Calculated properties

We ran hybrid DFT (HSE06) on a two-dimensional (2D) nanosheet of WS$_{2}$ (+2% in-plane biaxial strain) and found that its electron affinity χ is 4.19 eV.

We ran DFT (PBEsol) on TiHfMn$_{2}$O$_{6}$ (R3) and found that its volume per atom is 11.1 Å^3/atom.

We ran DFT (PBEsol) on SnS (Pnma) (-2.4% biaxial strain in the (010) plane) and found that its E(ε) − E(0) is 5.918 meV per atom and its mean in-plane stress σ$_{∥}$ (positive = tensile) is -1.726 GPa.

When TaCuS2 (P63mc) (-3% biaxial strain in the (0001) plane) is calculated with DFT (PBE), the (0001) out-of-plane strain is 2.270 %.

When β-NaS is calculated with DFT (PBEsol), the volume per atom is 21.7 Å^3/atom. When NaS (R-3m) is measured, the volume is 26.23 Å³/atom (diffraction).

When ZnCdO$_{2}$ (P$\bar{4}$m2) (constrained to the MgZnO$_{2}$ lattice) is calculated with DFT (PBE) (remark: doubtful: the gap is so narrow that the bands may be crossed or inverted), the calculated bandgap energy is 0.04 eV.

We ran DFT (r2SCAN) on MgZn5S6 (Cm) and found that its volume per atom is 20.1 Å^3/atom.

When CdMgHg2STe3 (Pm) is calculated with PET-OMat-S (machine-learned potential), the volume per atom is 33.3 Å^3/atom.

When a two-dimensional (2D) nanosheet of GeSnI$_{4}$ is calculated with SCAN, the electron affinity χ is 3.96 eV.

We ran DFT (PBEsol) on 6H-ZnS (initial space group P63mc, form 2) (remark: doubtful: it includes the strain energy of another functional's geometry) and found that its enthalpy of formation is -0.81 eV per atom. As measured, ZnS (phase not stated) has a formation enthalpy of -206 kJ/mol (298 K).

When NiFe$_{2}$ (Fd$\bar{3}$m) is calculated with DFT (PBE) (remark: doubtful), the spin polarisation of the electronic states near the Fermi level is -26.66 % and the energy relative to the I4/mmm phase is 198.8 meV per atom.

When Nb$_{2}$TaP$_{3}$ (I4/mmm) is calculated with DFT (PBEsol), the D(E) averaged from about 0.2 eV below to about 0.2 eV above E$_{F}$ is 0.716 states/eV per atom.